We ran DFT (PBEsol) on TiCoPtRu (Pmmm) and found that its density of states N(E) averaged over approximately EF ± 0.2 eV is 0.957 states/eV per atom and its average Fermi velocity is 3.490 10⁵ m/s. We ran DFT-LDA on trigonal Ge2Si3C3Sn2 (P3m1, trigonal) and found that its density of states N(E) averaged over approximately EF ± 0.2 eV is 0.154 states/eV per atom. We ran DFT (PBEsol) on full-Heusler MnFe2Si and found that its density of states N(E) averaged over approximately EF ± 0.2 eV is 1.003 states/eV per atom, its average Fermi velocity is 1.343 10⁵ m/s, its degree of spin polarisation around EF is 98.03 % and its largest local magnetic moment (spin contribution) is 2.429 μB. When rhombohedral Hf4WC5 (R-3m, rhombohedral) is calculated with BLYP, the density of states N(E) averaged over approximately EF ± 0.2 eV is 0.203 states/eV per atom. We ran DFT-LDA on hexagonal FeNiGe (P63/mmc, hexagonal) ((11-20)-plane biaxial strain: +2.4%) and found that its density of states N(E) averaged over approximately EF ± 0.2 eV is 1.146 states/eV per atom, its degree of spin polarisation around EF is -51.08 % and its largest local magnetic moment (spin contribution) is 1.615 μB. When tetragonal InGaBi2 (P4/mmm, tetragonal) ((001)-plane biaxial strain: +1.5%) is calculated with DFT-LDA, the density of states N(E) averaged over approximately EF ± 0.2 eV is 0.513 states/eV per atom, the average Fermi velocity is 9.654 10⁵ m/s, the strain energy is 2.589 meV atom⁻¹ and the mean in-plane normal stress in the tension-positive convention is 0.843 GPa. When tetragonal LaCo2P2 (I4/mmm, tetragonal) (using the LaRu2P2 cell parameters) is calculated with DFT (PBEsol), the density of states N(E) averaged over approximately EF ± 0.2 eV is 0.667 states/eV per atom, the degree of spin polarisation around EF is -0.26 % and the largest local magnetic moment (spin contribution) is 0.773 μB. In experiments on unstrained LaCo2P2 (I4/mmm), the ordered moment is 0.46 μB (single crystal, for Co, 2 K, spontaneous magnetisation per Co). We ran revPBE on 1T-rhodium ditelluride and found that its density of states N(E) averaged over approximately EF ± 0.2 eV is 0.597 states/eV per atom and its average Fermi velocity is 5.324 10⁵ m/s. When cubic NiPbC (F-43m, cubic) is calculated with BLYP, the density of states N(E) averaged over approximately EF ± 0.2 eV is 0.690 states/eV per atom and the average Fermi velocity is 5.016 10⁵ m/s. We ran DFT-LDA on PbTiTe3 (Amm2) (remark: doubtful) and found that its density of states N(E) averaged over approximately EF ± 0.2 eV is 0.461 states/eV per atom. We ran DFT (PBE) on Fe6GaSn (P-6m2) (no spin) and found that its density of states N(E) averaged over approximately EF ± 0.2 eV is 2.688 states/eV per atom and its total energy with respect to the ferromagnetically initialised solution is 425.4 meV per Fe atom. We ran DFT (PBEsol) on CrVO3 (R3c) (remark: doubtful: two programs disagree under PBEsol) and found that its density of states N(E) averaged over approximately EF ± 0.2 eV is 0.660 states/eV per atom, its degree of spin polarisation around EF is 95.76 % and its largest local magnetic moment (spin contribution) is 2.465 μB. We ran AM05 on tetragonal ScCu2 (I4/mmm, tetragonal) and found that its density of states N(E) averaged over approximately EF ± 0.2 eV is 0.395 states/eV per atom and its average Fermi velocity is 4.931 10⁵ m/s. When trigonal V4CN3 (P3m1, trigonal) is calculated with DFT (PBE), the density of states N(E) averaged over approximately EF ± 0.2 eV is 0.771 states/eV per atom. We ran PBE+D3(BJ) on trigonal TaReSe3Te (P3m1, trigonal) (at a pressure of 1.5 GPa) and found that its density of states N(E) averaged over approximately EF ± 0.2 eV is 0.837 states/eV per atom and its degree of spin polarisation around EF is 3.97 %. When hexagonal EuAgBi (P63/mmc, hexagonal) ((0001)-plane biaxial strain: +2%) is calculated with DFT (PBEsol) (remark: doubtful), the density of states N(E) averaged over approximately EF ± 0.2 eV is 0.815 states/eV per atom and the degree of spin polarisation around EF is 84.59 %.